First-principles data

Compound, Space group, System, lab value, Method, Remark, Result
ordered Ba0.5Ca0.5, "P63/mmc, No. 194", -, -, r²SCAN, -, product of resistivity and electron mean free path in the ab plane 35.11 10⁻¹⁶ Ω m²; ρλ along the c-axis 39.58 10⁻¹⁶ Ω m²
Rb2PbSe2O8, R-3m, -, -, r2SCAN-L, -, orientationally averaged effective hole mass (harmonic average) 3.070 m0
Ag5Nb, "P4/mmm, No. 123", -, -, PBEsol, -, density of states N(E) averaged over approximately EF ± 0.2 eV 0.531 states/eV per atom; Voigt–Reuss–Hill shear modulus 33.79 GPa; modulus of elasticity (Hill average) 93.53 GPa; elastic stiffness constant C11 234.7 GPa; elastic stiffness constant C12 69.55 GPa; elastic stiffness constant C13 109.1 GPa
SnHf2S4Se2, "P3m1, No. 156", -, -, LDA, -, calculated E_gap 0.42 eV
NiCu2W, "I4/mmm, No. 139", -, -, LDA, -, heat of formation 0.31 eV atom⁻¹
GeBi2Te4, "R-3m, No. 166", -, band gap 0.18 eV, HSE06, -, calculated E_gap 1.03 eV
SrCu3Si2, P6/mmm, -, -, SevenNet-0 (machine-learned potential), -, elastic stiffness constant C44 33.95 GPa; VRH Poisson's ratio 0.368; longitudinal acoustic velocity (polycrystalline average) 5.079 km/s; shear sound speed (polycrystalline) 2.319 km/s; elastic Debye temperature θD 306.8 K
WTa3Nb8, "C2/m, No. 12", -, -, r²SCAN, -, density of states N(E) averaged over approximately EF ± 0.4 eV 1.250 states/eV per atom; maximum phonon frequency at Γ (simulation cell) 205.1 cm^-1; excess enthalpy over a mechanical mixture of I4/mmm Nb2W and I4/mmm Nb2Ta 5.269 meV/atom
AlScPAs, "P-4m2, No. 115", -, -, PET-OMAD-S (machine-learned potential), without LO-TO splitting, highest optical phonon frequency at Γ 407 cm^-1
Al3As2Sb, "Imm2, No. 44", -, -, r²SCAN, -, V/N 24.9 A^3/atom
Mo4Nb, "R-3m, No. 166", -, "Nb0.2Mo0.8 (alloy, bcc, Im-3m): Debye temperature 461 K (calorimetric)", PET-OMat-S (machine-learned potential), -, elastic stiffness constant C44 113.6 GPa; VRH Poisson's ratio 0.319; longitudinal acoustic velocity (polycrystalline average) 6.101 km/s; shear sound speed (polycrystalline) 3.149 km/s; elastic Debye temperature θD 414.5 K
Hf3SnC, Pm-3m, -, -, optB88-vdW, -, heat of formation -0.47 eV atom⁻¹
WMo2TaN4, "Amm2, No. 38", -, -, rMS-RPBEl, -, V/N 10.3 A^3/atom
Zr6NiInGa, P-6, -, -, r²SCAN, -, ρ 7.020 g/cm^3; nearest-neighbor distance averaged over all atoms 2.782 angstrom; lattice parameter a 7.958 angstrom; c 3.410 angstrom; average distance between In and its 11 nearest neighbours 3.118 angstrom; average distance between Ga and its 11 nearest neighbours 3.021 angstrom
AuBa2Si, "R3m, No. 160", -, -, PBEsol, -, heat of formation -0.54 eV atom⁻¹
burnt lime, "P63mc, No. 186", -, CaO (Fm-3m): highest zone-centre phonon 311 cm⁻¹, PBEsol, without LO-TO splitting, highest optical phonon frequency at Γ 518 cm^-1
SrPb5Te6, C2/m, -, -, PET-OMat-S (machine-learned potential), without LO-TO splitting, highest optical phonon frequency at Γ 115 cm^-1
Ti2LaSrO6, "I-42m, No. 121", -, -, r2SCAN-L, -, density of states N(E) averaged over approximately EF ± 0.2 eV 0.303 states/eV per atom
TaSrN2, "R-3m, No. 166", -, -, HISS, without LO-TO splitting, highest optical phonon frequency at Γ 625 cm^-1
Fe3Ta2Sc, "P4/mmm, No. 123", -, -, r²SCAN, -, V/N 14.6 A^3/atom
CsLi2SbBr6, R-3, -, -, r²SCAN, -, "wavenumber of the lowest-lying optical phonon at the Brillouin zone centre (negative if imaginary) 31.11 cm^-1; one-third of the trace of the high-frequency dielectric tensor 3.138; n_avg (long-wavelength limit, mean over directions) 1.771; optical anisotropy Δn (ne − no) -0.206"
AgCu2Lu3O6, "C2/m, No. 12", -, -, r²SCAN, -, V/N 14.9 A^3/atom
TaNbN2, Pmm2, -, -, r²SCAN, -, V/N 10.8 A^3/atom
hexagonal molybdenum monophosphide, -, (11-20) plane strained biaxially by +3%, -, HSE03, -, wavenumber of the lowest-lying optical phonon at the Brillouin zone centre (negative if imaginary) 377.9 cm^-1